Compound, Space group, System, Theory, Remark, Result, lab value
cubic LiMnAu2, Fm-3m, -, SevenNet-l3i5 (machine-learned potential), -, bulk modulus 115 GPa, -
Zn3STe2, C222, "-2.25% biaxial strain in the (001) plane, other dimensions held", PBEsol, -, calculated band gap 0.39 eV, -
orthorhombic Sc2Cu2Al2InSn, Cmmm, "biaxial ε_∥ = +1.5%, (100) plane", HSE06, -, volume 18.4 Å³/atom, -
monoclinic Ba2Pt2Au2BiAsSn2, Pm, -, r²SCAN, -, mean distance from the Sn site to its 4 nearest neighbours 2.714 Å, -
triclinic In2SnSi3O11, P1, -, rev-vdW-DF2, doubtful, hole mass (harmonic mean over directions) 5.460 m_e, -
monoclinic VTiNbS6, Cm, uniaxial [010] strain of -0.75%, rev-vdW-DF2, -, longest distance from Ti to its first shell of neighbours 2.484 Å; mean transverse strain 0.180 %, -
tetragonal TaIr3Al2, P4/mmm, -, LDA, -, density of states within about 0.2 eV of the Fermi level 0.262 states/eV per atom, -
orthorhombic Mg5Ag3, Cmmm, -, r²SCAN, -, lattice constant a 6.743 Å; lattice constant b 9.450 Å; lattice constant c 4.706 Å; density 4.930 g/cm³; mean distance to the nearest neighbour 2.859 Å, -
tetragonal Sb2GeTe4, I-4m2, -, r²SCAN, -, energy of formation 0.01 eV/atom, Sb2GeTe4 (phase not stated): formation enthalpy = -92 kJ/mol
tetragonal Pb2RuTaO6, P4/mmm, "biaxial ε_∥ = -1%, (110) plane", r²SCAN, -, lattice constant a 4.021 Å; lattice constant c 7.941 Å; density 10.25 g/cm³; mean distance to the nearest neighbour 2.122 Å; shortest distance from Pb to its first shell of neighbours 2.662 Å; longest distance from Pb to its first shell of neighbours 3.000 Å, -
RbLiGeF6, P312, +3% biaxial strain in the (11-20) plane, SevenNet-l3i5 (machine-learned potential), -, "energy relative to the unstrained cell 4.174 meV/atom; mean in-plane stress, positive in tension 1.339 GPa", -
Ag4HgGe2S7, Cc, -, r²SCAN, -, volume 22.6 Å³/atom, volume = 22.32 Å³/atom (diffraction)
orthorhombic Ag2GeSiTe4, Fmm2, -, PET-OMat-S (machine-learned potential), without LO-TO splitting, top optical phonon 330 cm-1, -
cubic CrMn3, Pm-3m, -, r²SCAN, -, lowest optical phonon at the zone centre (negative if imaginary) 184.1 cm⁻¹, -
orthorhombic Lu2Sc6SbAs7, Imm2, -, PET-MAD-S 1.6 (machine-learned potential), -, energy of formation -1.55 eV/atom, -
monoclinic CF2OS, P21/c, -, vdW-DF2, -, energy of formation -1.14 eV/atom, -